Calculated properties

Na2Cd3Te4 (P-43m), at 1.5 GPa
functional: DFT (PBEsol)
calculated band gap: 1.01 eV

Cd3STe2 (Cm, monoclinic), at 1 GPa
functional: DFT (PBE)
calculated band gap: 0.25 eV

Ga7P3Sb4 (R3m), -1% uniaxial strain along [0001]
functional: DFT (PBEsol)
calculated band gap: 0.00 eV

AlZnScO4 (R3m, rhombohedral), under biaxial strain of +0.75% in the (0001) plane
functional: DFT-LDA
calculated band gap: 3.32 eV

Al8GaInAs10 (Cm, monoclinic), under biaxial strain of -2% in the (100) plane
functional: HSE06@PBE
calculated band gap: 1.78 eV

Ge3SiO8 (C2/m, monoclinic)
functional: hybrid DFT (HSE06)
calculated band gap: 4.27 eV

InNaO2 (R-3m, rhombohedral)
functional: HSE06@PBE
calculated band gap: 2.22 eV
observed: InNaO2 (rhombohedral delafossite, R-3m): band gap 3.9 eV (powder, diffuse reflectance spectroscopy)

TiO2 (Fd-3m, cubic)
functional: GW (G0W0 from PBE)
calculated band gap: 5.37 eV
observed: TiO2 (phase not stated): band gap 3.0 eV (298 K)